| crystal | symmetry | case | theory | remark | result | experiment |
|---|---|---|---|---|---|---|
| MnTaZr | Imma | (010)-plane biaxial strain: -2% | DFT-PBE | - | N(E) within ~0.2 eV of EF 0.796 states/eV per atom; strain-induced change in total energy 12.54 meV per atom; direction-averaged in-plane stress σip (positive for tension) -5.713 GPa | - |
| L12 MnNi₃ | Pm-3m | (111)-plane biaxial strain: -0.5% | DFT-PBEsol | - | N(E) within ~0.2 eV of EF 1.127 states/eV per atom; spin polarisation in the vicinity of the Fermi level 11.09 %; largest local spin magnetic moment μ_spin 3.040 μ_B; strain-induced change in total energy 0.855 meV per atom; direction-averaged in-plane stress σip (positive for tension) -2.334 GPa | unstrained MnNi3 (Pm-3m): ordered moment 3.18 μB (for Mn, ordered alloy, average Mn moment) |
| KO3Br | R3m | +1.6% uniaxial strain along [1-100] | DFT-PBE | - | calculated Eg (direct) 3.888 eV | - |
| ordered Mg₀.₅Zn₀.₅O | R3m | - | GW (G₀W₀@PBE) | - | calculated Eg (direct) 3.223 eV | Mg0.5Zn0.5O (alloy, P63mc): band gap 4.5 eV (film) |
| 21R-SiC | R3m | - | PET-OMat-S (machine-learned potential) | - | cell volume per atom 10.5 A^3/atom | SiC (P3m1): volume 10.33 Å³/atom (diffraction) |
| CdZnS2 | P-4m2 | +1% biaxial strain in the (110) plane | DFT-PBE | doubtful | mean electronic dielectric constant ε∞ 6.190; long-wavelength refractive index n∞ averaged over polarisation directions 2.488 | - |
| ordered AlSe₀.₅S₀.₅ | P-3m1 | - | DFT (LDA) | - | cell volume per atom 22.4 A^3/atom | - |
| Ga₂InAs₃ | P6₃mc | - | DFT-PBE | - | Voigt–Reuss–Hill shear modulus 31.74 GPa; modulus of elasticity (Hill average) 79.84 GPa; elastic stiffness constant C11 98.50 GPa; elastic stiffness constant C12 36.73 GPa; elastic stiffness constant C13 25.10 GPa; elastic stiffness constant C33 123.7 GPa | - |
| Cu5Sn | P-6m2 | - | DFT-PBEsol | - | ρλ along the c-axis 9.415 10⁻¹⁶ Ω m² | - |
| InB2N3 | P3m1 | -3.6% uniaxial strain along [0001] | DFT-PBEsol | - | effective mass of electrons 0.49 m₀ | - |
| PbCdSSe | P4/mmm | - | DFT-r2SCAN | - | formation enthalpy -0.63 eV/atom | - |
| Cd2PCl | R3m | - | DFT-PBEsol | - | formation enthalpy -0.35 eV/atom | - |
| Y2HfGeO7 | Cm | at 7.5 GPa | r²SCAN+rVV10 | - | cell volume per atom 11.6 A^3/atom | - |
| Ag₂SiTe₃ | Cc | - | DFT-PBEsol | doubtful: the gap is so narrow that the bands may be inverted | hole effective mass mh* harmonically averaged over directions 0.238 m₀ | - |
| MgSiO₃ (magnesium metasilicate) | Cm | - | PW91 | doubtful: it includes the strain energy of another functional's geometry | formation enthalpy -2.47 eV/atom | MgSiO3 (I): formation enthalpy -3.2107 eV/atom (298.15 K, HF solution calorimetry) |
| fluorite-type CoSi2 | Fm-3m | -0.5% uniaxial strain along [111] | DFT-PBE | - | minimum optical phonon frequency ω_min at the Γ point (imaginary modes negative) 325.2 cm^-1 | - |
| ordered In₀.₂₅Al₀.₇₅N | Pmn2₁ | - | SevenNet-l3i5 (machine-learned potential) | - | cell volume per atom 11.8 A^3/atom | - |
| 1T-TaSe2 | P-3m1 | -1% biaxial strain in the (0001) plane | r²SCAN+rVV10 | - | N(E) within ~0.2 eV of EF 0.485 states/eV per atom; Fermi-surface average of vF 5.512 10⁵ m/s; strain-induced change in total energy 2.377 meV per atom; direction-averaged in-plane stress σip (positive for tension) -1.751 GPa | - |
| GeSi₂O₆ | C222 | +2% [100] uniaxial strain | DFT-PBE | doubtful | min. Ge–1NN distance 1.761 Å; d_max from Ge to its first coordination shell 1.761 Å | - |
| InSb (indium(III) antimonide) | Pmmn | -2% [010] uniaxial strain | DFT-PBE | - | N(E) within ~0.2 eV of EF 0.439 states/eV per atom; Fermi-surface average of vF 10.37 10⁵ m/s; uniaxial normal stress (compression negative) -1.226 GPa | - |
| Li2CaMgP2O8 | P-3 | - | DFT-PBE | - | calculated electronic band gap 5.59 eV | - |
| VTiW₂O₈ | Pmmm | - | DFT-PBE | doubtful | cell volume per atom 10.9 A^3/atom | - |
| Al₂ScLuO₆ | R3 | - | DFT-PBE | doubtful: it includes the strain energy of another functional's geometry | formation enthalpy -3.18 eV/atom | - |
| ReO3-type tungstic oxide | - | - | DFT-PBEsol | - | Voigt–Reuss–Hill shear modulus 131.8 GPa; modulus of elasticity (Hill average) 335.8 GPa; E − E(P21/c) 28.69 meV per atom; Poisson's ratio (Voigt–Reuss–Hill average) 0.274; longitudinal wave velocity of the polycrystalline aggregate 7.764 km s⁻¹ | - |
| Al₂CoFe | Fm-3m | - | DFT-PBE | - | formation enthalpy -0.46 eV/atom | - |
| Pb₃CoS₄ | Cmmm | at the lattice parameters of SnPb₃S₄ | DFT-PBE | - | N(E) within ~0.2 eV of EF 0.587 states/eV per atom; spin polarisation in the vicinity of the Fermi level -96.67 %; largest local spin magnetic moment μ_spin 2.254 μ_B | - |
| Al₂InScAs₄ | P3m1 | (0001)-plane biaxial strain: -1.5% | PET-OMAD-S (machine-learned potential) | - | cell volume per atom 24.9 A^3/atom | - |
| Mo2N | I41/amd | +1.5% uniaxial strain along [100], other dimensions held | DFT-PBEsol | - | N(E) within ~0.2 eV of EF 0.642 states/eV per atom; strain-induced change in total energy 3.893 meV per atom; uniaxial normal stress (compression negative) 8.838 GPa | - |
| zinc-blende aluminium antimonide | - | (111)-plane biaxial strain: +3% | DFT-PBE | - | strain-induced change in total energy 17.80 meV per atom; direction-averaged in-plane stress σip (positive for tension) 2.973 GPa | - |
| BiAlSc₂O₆ | R3 | - | SevenNet-0 (machine-learned potential) | - | minimum optical phonon frequency ω_min at the Γ point (imaginary modes negative) 106.6 cm^-1 | - |
| ordered Sc₀.₅In₀.₅N | C2/m | - | DFT-r2SCAN | - | hole effective mass mh* harmonically averaged over directions 0.614 m₀ | - |
| MnTiCa₂O₆ | P4/mmm | - | RPBE | not the ground state; doubtful | N(E) within ~0.2 eV of EF 0.099 states/eV per atom; spin polarisation in the vicinity of the Fermi level 39.56 % | - |